Computed values

With HSE06, we obtain for Pb3ZnSe2Te2 (space group Pmm2) a computed smallest valence-to-conduction band gap at the same k-point of 0.902 eV. With DD-r²SCANH, we obtain for nitrogen (space group Immm) (P = 3 GPa) a computed smallest valence-to-conduction band gap at the same k-point of 13.39 eV. When N2 (Pa-3) is measured, the optical gap is 8.5 eV (film, 6 K, VUV absorption). Calculations on chalcopyrite AgAlS2 (space group I-42d) with MS2 yield a computed smallest valence-to-conduction band gap at the same k-point of 2.363 eV. As measured, it has a band gap of 3.13 eV (single crystal, room-temperature gap). With r²SCAN+rVV10, we obtain for PtS<sub>6</sub>Sn<sub>2</sub> (space group P-3m1) a computed smallest valence-to-conduction band gap at the same k-point of 1.798 eV. Calculations on C<sub>8</sub>H<sub>4</sub>N<sub>2</sub>S<sub>2</sub> (space group P2<sub>1</sub>/c) with r²SCAN+rVV10 yield a computed smallest valence-to-conduction band gap at the same k-point of 3.187 eV. Calculations on Al<sub>2</sub>Cd<sub>2</sub>F<sub>2</sub>GeO<sub>8</sub>Si (space group C2) (-1.6% uniaxial strain parallel to [010]) with HSE06 yield a computed smallest valence-to-conduction band gap at the same k-point of 4.487 eV, an energy difference ΔE with respect to the unstrained lattice of 2.194 meV/atom and an applied uniaxial stress (σ > 0 for tension) of -4.003 GPa. With PBEsol, we obtain for YCuP2Se6 (space group P-31c) a computed smallest valence-to-conduction band gap at the same k-point of 0.865 eV. Calculations on AgInP<sub>2</sub>S<sub>5</sub>Se (space group P1) with B1WC yield a computed smallest valence-to-conduction band gap at the same k-point of 2.513 eV.